First-principles data

With PBEsol+U, we obtain for SnV$_3$O$_8$ (P1) a largest ω$_{LO}$ among the polar modes of 775 cm-1. With r2SCAN meta-GGA, we obtain for InAlSb$_2$ (P-4m2) a hole polaron binding energy (Fröhlich model) of 3 meV and an electron Fröhlich polaron binding energy of 2 meV. With r2SCAN meta-GGA, we obtain for BiRh$_3$O$_6$ (Cmmm) (300 K) (remark: metallic, and in good metals electrons carry most of the heat; the lattice part leaves out scattering by electrons, so may be too high) a phonon thermal conductivity along the a axis of 19 W m⁻¹ K⁻¹, a lattice thermal conductivity along the b axis of 18 W m⁻¹ K⁻¹ and a LTC along the c-axis of 20 W m⁻¹ K⁻¹. Calculations on n-type carriers in Na$_3$H$_5$Se$_4$O$_{16}$ (P-1) with HSE06+SOC yield a S (900 K, doping 1e+18 cm⁻³) of -572 μV K⁻¹, a S (900 K, doping 1e+19 cm⁻³) of -375 μV K⁻¹ and a S (900 K, doping 1e+20 cm⁻³) of -188 μV K⁻¹. Calculations on WMoS$_4$ (P-3m1) with HSE06+SOC yield an intrinsic Seebeck coefficient at 900 K with DOS scattering of 514 μV K⁻¹. Calculations on Tl2SnCl6 (Fm-3m) with r2SCAN+rVV10 yield an average volume per atom of 26.7 Å3/atom. Experimentally, Tl2SnCl6 (Fm-3m) has a volume of 27.53 Å³/atom (diffraction). With r2SCAN+SOC, we obtain for n-type carriers in TiSiO$_4$ (F-43m) a S (900 K, doping 1e+18 cm⁻³) of -852 μV K⁻¹, a S (900 K, doping 1e+19 cm⁻³) of -654 μV K⁻¹, a S (900 K, doping 1e+20 cm⁻³) of -455 μV K⁻¹ and a S (900 K, doping 1e+21 cm⁻³) of -257 μV K⁻¹. Calculations on Ag4Ni3Sb2O10 (C2/m) (at 300 K) with r2SCAN+U yield a phonon thermal conductivity along the a axis of 11 W m⁻¹ K⁻¹, a lattice thermal conductivity along the b axis of 10 W m⁻¹ K⁻¹ and a LTC along the c-axis of 19 W m⁻¹ K⁻¹.